Within hybrid DFT (HSE06), BaPt4Ga (space group F-43m) (remark: without LO-TO splitting) is found to have a highest phonon wavenumber at q = 0 (without LO–TO splitting) of 207 1/cm.
Sn2SiGe3 (space group Cm) was studied in DFT (r2SCAN) (remark: without LO-TO splitting), where its highest phonon wavenumber at q = 0 (without LO–TO splitting) equals 376 1/cm.
Within DFT-PBEsol, CoSnCl5F (space group P1) (at 2 GPa) is found to have a largest single-site spin moment (m_max) of 2.417 μB.
Ga4BP5 (space group I-4) (on the lattice of Ga4BAs5) was studied in hybrid DFT (HSE06), where its calculated band-gap energy equals 2.18 eV.
Within DFT (r2SCAN), Cu2AlBSe4 (space group I-4) (+3% uniaxial strain along [001]) is found to have a ΔE vs. the undeformed cell of 3.940 meV/atom and an axial stress under uniaxial loading (tensile positive) of 2.267 GPa.
platinum digermanide (space group Pnnm) (on the lattice of PtSi2) was studied in DFT-PBEsol, where its electron-phonon coupling strength λ equals 0.402 and its mean free path of electrons at 300 K equals 8.257 nm.
ordered WS0.75Se1.25 (space group P3m1) (+1.2% biaxial strain in the (0001) plane) was studied in HSE06+D3(BJ), where its calculated lowest direct band-gap energy E_dir equals 0.958 eV.
Within DFT-PBEsol, ZrCu2Ni2Ga (space group Imm2) (-0.5% biaxial strain in the (001) plane) (remark: without LO-TO splitting) is found to have a highest phonon wavenumber at q = 0 (without LO–TO splitting) of 378 1/cm.
Ti6O (space group P-31m) was studied in PBEsol+DMFT, where its largest persistent d-electron local moment in the paramagnet equals 0.138 μB, its largest instantaneous d-shell magnetic moment equals 1.650 μB and its mass enhancement m*/m equals 1.252.
Within hybrid DFT (HSE06), NbCu4 (space group I4/m) is found to have a DOS within ~0.2 eV of E_F of 0.497 states/eV per atom, a c11 of 208.1 GPa, a c12 of 142.2 GPa, a c13 of 117.7 GPa, a c33 of 220.0 GPa and a c44 of 44.25 GPa.
Ba3HfSnPbO9 (space group P3m1) was studied in DFT-PBEsol, where its compression modulus equals 146 GPa.
Within hybrid DFT (HSE06), stannite Cu2HgSnTe4 (+2.25% biaxial strain in the (001) plane) is found to have a cell volume per atom of 31.0 Å³ per atom.
LaSi3Ge2 (space group Imm2) was studied in vdW-DF-cx (remark: doubtful: it includes the strain energy of another functional's geometry), where its mixing energy relative to LaGe5 and LaSi5 in the Immm structure equals 40.07 meV/atom.
Measurements on unstrained FeAl (Pm-3m) find a volume of 12.32 Å³/atom (diffraction). Within MS-PBEl, FeAl (space group Imma) (+3% biaxial strain in the (001) plane) (remark: doubtful: it relaxed to a cell whose proportions differ from the given one's by over 8%) is found to have a cell volume per atom of 13.4 Å³ per atom.
Within LDA+SOC, NbMoAl10 (space group P312) is found to have a DOS within ~0.4 eV of E_F of 0.421 states/eV per atom.
CuIn4AlSe8 (space group P-42m) was studied in PBEsol+D3(BJ), where its calculated band-gap energy equals 0.26 eV.